DFT results

crystal; space group; system; method; remark; result; observed
PtS2; P-3m1; +2% biaxial strain in the (0001) plane; PBE+D3(BJ); without LO-TO splitting; highest-frequency Γ mode without LO–TO splitting 325 cm^-1; PtS2 (P-3m1): highest zone-centre phonon 343 cm⁻¹ (film, Raman)
HgAsNI2; Amm2; at 3 GPa; rev-vdW-DF2; -; "maximum distance from Hg to its first-shell neighbors 2.106 Å; relative volume variation -15.37 %"; -